Calculated properties

Within DFT-r2SCAN, Ca₃Se₄Sn (P4/mmm, tetragonal) is found to have a mean atomic volume of 26.5 A^3/atom. Within DFT-PBEsol, AsInSeZn (R3m, rhombohedral) is found to have a mean atomic volume of 25.5 A^3/atom. InSb₂Se (P1̄, triclinic) was studied in DFT-HSE06, where its mean atomic volume equals 34.9 A^3/atom. Within DFT-r2SCAN, Ag₄Au₄Ga₂Sb (C2/m, monoclinic) is found to have a mean atomic volume of 18.2 A^3/atom. Ga₂InLa₄ (R3̄m, rhombohedral) was studied in PET-OMat-S (machine-learned potential), where its mean atomic volume equals 30.4 A^3/atom. Within DFT-r2SCAN, Nb2IrPdSi2 (Pmc21) is found to have a mean atomic volume of 14.9 A^3/atom. Within DFT-r2SCAN, Mg₂PbSe₂Te (Cmc2₁, orthorhombic) is found to have a mean atomic volume of 31.7 A^3/atom. Ba₂FeO₉Sn₂Sr (P3m1, trigonal) was studied in MACE-MPA-0 (machine-learned potential), where its mean atomic volume equals 14.0 A^3/atom. Within DFT-r2SCAN, AgAl₁₀Cu₂Pt₃ (Amm2, orthorhombic) is found to have a mean atomic volume of 14.9 A^3/atom. In experiments on Sc2Te3 (Fddd), the volume is 29.41 Å³/atom (298 K, diffraction). Sc₂Te₃ (Fddd, orthorhombic) was studied in MACE-MPA-0 (machine-learned potential), where its mean atomic volume equals 30.8 A^3/atom. Within DFT-PBEsol, Pd5Ag7 (C2/m) is found to have a mean atomic volume of 15.7 A^3/atom. Within DFT-PBEsol, ordered Sn₀.₅Si₀.₅O₂ (Cmmm, orthorhombic) is found to have a mean atomic volume of 10.0 A^3/atom.